Computed values

formula  symmetry  functional  result  lab value
rhombohedral NdRbO2  R-3m  r²SCAN  bulk modulus 77 GPa  -
orthorhombic MnCu2GeSe4  -  HSE06  largest atomic moment 4.41 μB; magnetisation 0.00 T  -
Y2PtN2  I4/mmm  r2SCAN+rVV10  shear modulus 95 GPa; Young's modulus 239 GPa  -
YbNi2  Fd-3m  r²SCAN  formation energy -0.29 eV per atom  formation enthalpy -96.01 kJ/mol (Knudsen effusion vapour pressures)